DFT-PBEsol predicts that YScNb2O8 (space group P2) has a lattice parameter a of 5.007 Å, a unit-cell edge length b of 5.402 Å, a c-axis lattice parameter of 5.153 Å, a crystal density of 5.356 g/cm3, a mean distance to the closest neighbouring atom of 1.951 Å and a conventional unit-cell parameter β of 95.20 degrees.

When GaN (P63mc) at ambient pressure is measured, the density is 6.15 g/cm³ (298 K). rVV10 gives GaN (space group P63/mmc) (at 1.5 GPa) a lattice parameter a of 3.221 Å, a c-axis lattice parameter of 6.749 Å, a crystal density of 4.587 g/cm3, a mean distance to the closest neighbouring atom of 1.859 Å and a closest interatomic contact involving gallium of 1.859 Å.

Experimentally, unstrained NbN (P63/mmc) has a = 2.967, c = 5.538 Å (diffraction). Experimentally, unstrained NbN (δ, cubic, Fm-3m) has a density of 8.3 g/cm³. DFT-PBE predicts that δ′-niobium nitride (biaxial ε_∥ = +1.6%, (0001) plane) has a lattice parameter a of 3.030 Å, a c-axis lattice parameter of 5.523 Å, a crystal density of 8.087 g/cm3, a mean distance to the closest neighbouring atom of 2.229 Å, a min. Nb–1NN distance of 2.229 Å and a maximum first-shell bond length around niobium of 2.229 Å.

DFT-r2SCAN gives Cd6Se5Te (space group Cm) (+1.5% biaxial strain in the (010) plane) a lattice parameter a of 23.14 Å, a unit-cell edge length b of 4.325 Å, a c-axis lattice parameter of 7.279 Å, a crystal density of 5.458 g/cm3, a mean distance to the closest neighbouring atom of 2.684 Å and a min. Cd–1NN distance of 2.659 Å.

DFT-PBE predicts that ordered InAl0.5Ga0.5O3 (space group R3) (biaxial ε_∥ = +1.2%, (0001) plane) has a lattice parameter a of 5.354 Å, a c-axis lattice parameter of 13.81 Å, a crystal density of 6.139 g/cm3, a mean distance to the closest neighbouring atom of 2.008 Å, a min. In–1NN distance of 2.117 Å and a maximum first-shell bond length around indium of 2.327 Å.

In experiments on Na3As (P63/mmc), the density is 2.36 g/cm³. DFT-PBEsol predicts that sodium arsenide (space group Fm-3m) has a lattice parameter a of 7.073 Å, a crystal density of 2.701 g/cm3, a mean distance to the closest neighbouring atom of 3.063 Å, a min. As–1NN distance of 3.063 Å and a maximum first-shell bond length around arsenic of 3.063 Å.

PBE+U gives Mg2MnVF10 (space group P2_1/c) a lattice parameter a of 7.757 Å, a unit-cell edge length b of 6.116 Å, a c-axis lattice parameter of 8.558 Å and a conventional unit-cell parameter β of 116.2 degrees.

DFT-PBE predicts that HfSnSiGeO8 (space group Cm) has a lattice parameter a of 10.53 Å, a unit-cell edge length b of 3.856 Å, a c-axis lattice parameter of 7.585 Å, a crystal density of 6.075 g/cm3, a mean distance to the closest neighbouring atom of 1.880 Å and a conventional unit-cell parameter β of 111.1 degrees.

r2SCAN+rVV10 predicts that PtOTe (space group P3m1) has a lattice parameter a of 3.641 Å, a c-axis lattice parameter of 4.304 Å, a crystal density of 11.38 g/cm3 and a mean distance to the closest neighbouring atom of 2.407 Å.

DFT-PBEsol gives ordered BaHf0.5Zr0.5O3 (space group P4/mmm) (biaxial ε_∥ = -1.6%, (110) plane) a lattice parameter a of 4.154 Å, a c-axis lattice parameter of 8.197 Å, a crystal density of 7.521 g/cm3, a mean distance to the closest neighbouring atom of 2.227 Å, a min. Ba–1NN distance of 2.897 Å and a maximum first-shell bond length around barium of 2.977 Å.

DFT-PBEsol gives HfWO4 (space group P4/mmm) (biaxial ε_∥ = +1%, (110) plane) a lattice parameter a of 3.539 Å, a c-axis lattice parameter of 4.905 Å, a crystal density of 11.52 g/cm3, a mean distance to the closest neighbouring atom of 2.135 Å, a min. W–1NN distance of 2.126 Å and a maximum first-shell bond length around tungsten of 2.126 Å.

DFT-PBE gives SrCaMoWO8 (space group I-4) (+3% biaxial strain in the (001) plane) a lattice parameter a of 5.565 Å, a c-axis lattice parameter of 11.55 Å, a crystal density of 4.971 g/cm3, a mean distance to the closest neighbouring atom of 1.921 Å, a min. Sr–1NN distance of 2.559 Å and a maximum first-shell bond length around strontium of 2.721 Å.

rev-vdW-DF2 gives CoCuTe3 (space group C2/m) a lattice parameter a of 6.708 Å, a unit-cell edge length b of 3.878 Å, a c-axis lattice parameter of 17.08 Å, a crystal density of 7.621 g/cm3, a mean distance to the closest neighbouring atom of 2.581 Å and a conventional unit-cell parameter β of 97.62 degrees.

DFT-r2SCAN predicts that a two-dimensional crystal of ordered W0.25Mo0.75O3 (in-plane uniaxial ε = +1%, ⊥ shortest lattice translation) has a lattice parameter a of 3.751 Å, a unit-cell edge length b of 7.523 Å, a mean distance to the closest neighbouring atom of 1.797 Å, a thickness excluding van der Waals radii of 6.341 Å, a min. O–1NN distance of 1.663 Å and a maximum first-shell bond length around oxygen of 1.953 Å.

DFT-PBE gives ordered GaP0.5As0.5 (space group Cm) (biaxial ε_∥ = +1.5%, (001) plane) a lattice parameter a of 13.38 Å, a unit-cell edge length b of 4.036 Å, a c-axis lattice parameter of 6.837 Å, a crystal density of 4.492 g/cm3, a mean distance to the closest neighbouring atom of 2.424 Å and a min. As–1NN distance of 2.482 Å.

DFT-PBEsol predicts that Au4PbSiP4 (space group Amm2) has a lattice parameter a of 10.91 Å, a unit-cell edge length b of 3.183 Å, a c-axis lattice parameter of 11.41 Å, a crystal density of 9.614 g/cm3 and a mean distance to the closest neighbouring atom of 2.336 Å.

Measurements on MnB2SnO6 (R-3) find a = 4.768, c = 15.312 Å (300 K, powder X-ray diffraction). PBE+U gives dolomite-type MnB2SnO6 a lattice parameter a of 4.835 Å and a c-axis lattice parameter of 15.58 Å.

DFT-PBEsol gives Au3Ag3Sn2 (space group Pm) a lattice parameter a of 5.321 Å, a unit-cell edge length b of 3.033 Å, a c-axis lattice parameter of 9.326 Å, a crystal density of 12.71 g/cm3, a mean distance to the closest neighbouring atom of 2.867 Å and a conventional unit-cell parameter β of 90.22 degrees.

DFT-PBEsol predicts that In4GaAlSb6 (space group Cm) (ε_[100] = +2%, uniaxial) has a lattice parameter a of 20.06 Å, a unit-cell edge length b of 4.494 Å, a c-axis lattice parameter of 9.010 Å, a crystal density of 5.410 g/cm3, a mean distance to the closest neighbouring atom of 2.734 Å and a min. Al–1NN distance of 2.687 Å.

DFT-PBE gives HfZrO4 (space group Pmmn) (-1.6% biaxial strain in the (001) plane) a lattice parameter a of 3.548 Å, a unit-cell edge length b of 3.548 Å, a c-axis lattice parameter of 10.59 Å, a crystal density of 8.316 g/cm3, a mean distance to the closest neighbouring atom of 2.055 Å and a min. O–1NN distance of 2.050 Å.

Measurements on Na2S (C1, Fm-3m) at ambient pressure find a density of 1.856 g/cm³. Measurements on Na2S (fluorite, Fm-3m) at ambient pressure find a = 6.53 Å (X-ray diffraction). DFT-PBEsol gives sodium sulfide (space group Fm-3m) (pressurized to 4 GPa) a lattice parameter a of 6.278 Å, a crystal density of 2.095 g/cm3, a mean distance to the closest neighbouring atom of 2.718 Å and an average nearest-neighbor distance at the 4-coordinate Na site of 2.718 Å.

DFT-PBE gives Zn2As3I (space group C2/c) (ε_[010] = +1.5%, uniaxial) a lattice parameter a of 8.044 Å, a unit-cell edge length b of 9.511 Å, a c-axis lattice parameter of 7.787 Å, a crystal density of 5.460 g/cm3, a mean distance to the closest neighbouring atom of 2.538 Å and a min. As–1NN distance of 2.459 Å.

PBE+U predicts that Eu2Rh3Sn5 (space group Cmc2_1) has a lattice parameter a of 4.561 Å, a unit-cell edge length b of 27.07 Å and a c-axis lattice parameter of 7.300 Å.

DFT-PBEsol predicts that ordered Hf0.25Ti0.75O2 (space group P2/m) (biaxial ε_∥ = -1%, (001) plane) has a lattice parameter a of 4.593 Å, a unit-cell edge length b of 2.989 Å, a c-axis lattice parameter of 9.403 Å, a crystal density of 5.790 g/cm3, a mean distance to the closest neighbouring atom of 1.964 Å and a min. Hf–1NN distance of 2.032 Å.

DFT-PBE gives Na2AgSn (space group P63/mmc) (+0.75% uniaxial strain along [0001]) a lattice parameter a of 4.857 Å, a c-axis lattice parameter of 10.50 Å, a crystal density of 4.220 g/cm3, a mean distance to the closest neighbouring atom of 3.051 Å, a min. Sn–1NN distance of 2.804 Å and a maximum first-shell bond length around tin of 2.804 Å.

Experiment gives Mg2SiO4 (Imma) a = 5.698, b = 11.438, c = 8.257 Å (diffraction, on the paper's own axes). Experiment gives unstrained Mg2SiO4 (wadsleyite, Imma) a density of 3.47 g/cm³. DFT-PBEsol predicts that wadsleyite (magnesium orthosilicate) (ε_[001] = -0.5%, uniaxial) has a lattice parameter a of 5.719 Å, a unit-cell edge length b of 11.47 Å, a c-axis lattice parameter of 8.220 Å, a crystal density of 3.465 g/cm3, a mean distance to the closest neighbouring atom of 1.787 Å and a min. Mg–1NN distance of 2.019 Å.

DFT-PBE gives W2ReO9 (space group Cmmm) (ε_[100] = -0.75%, uniaxial) a lattice parameter a of 5.365 Å, a unit-cell edge length b of 16.29 Å, a c-axis lattice parameter of 3.821 Å, a crystal density of 6.939 g/cm3, a mean distance to the closest neighbouring atom of 1.899 Å and a min. Re–1NN distance of 1.887 Å.

r2SCAN+rVV10 predicts that In2Al4N3Sb3 (space group P3m1) has a lattice parameter a of 3.236 Å, a c-axis lattice parameter of 24.67 Å, a crystal density of 5.528 g/cm3 and a mean distance to the closest neighbouring atom of 2.277 Å.

As measured, unstrained HgO (P3121) has a = 3.577, c = 8.681 Å (diffraction). As measured, unstrained HgO (trigonal, P3121) has a density of 11.14 g/cm³. PBE+D3(BJ) gives hexagonal mercuric oxide (ε_[1-100] = -0.75%, uniaxial) a lattice parameter a of 3.630 Å, a c-axis lattice parameter of 8.831 Å, a crystal density of 10.65 g/cm3 and a mean lateral strain ε_lat of 0.207 %.

When YAlO3 (Pnma) is measured, the density is 5.37 g/cm³ (298 K, Ce-activated). DFT-PBE predicts that yttrium orthoaluminate (space group R-3c) has a lattice parameter a of 5.305 Å, a c-axis lattice parameter of 12.75 Å, a crystal density of 5.254 g/cm3, a mean distance to the closest neighbouring atom of 1.975 Å and a closest interatomic contact involving aluminum of 1.908 Å.

DFT-PBEsol gives Bi3Sb5 (space group R3m) a lattice parameter a of 8.817 Å, a c-axis lattice parameter of 11.34 Å, a crystal density of 8.062 g/cm3, a mean distance to the closest neighbouring atom of 2.961 Å, a min. Sb–1NN distance of 2.927 Å and a maximum first-shell bond length around antimony of 3.435 Å.

DFT (LDA) gives ordered In0.5Ga0.5As0.5Sb0.5 (space group R3m) (biaxial ε_∥ = +1.5%, (0001) plane) a lattice parameter a of 4.332 Å, a c-axis lattice parameter of 20.97 Å, a crystal density of 5.572 g/cm3, a mean distance to the closest neighbouring atom of 2.602 Å, a min. As–1NN distance of 2.588 Å and a maximum first-shell bond length around arsenic of 2.609 Å.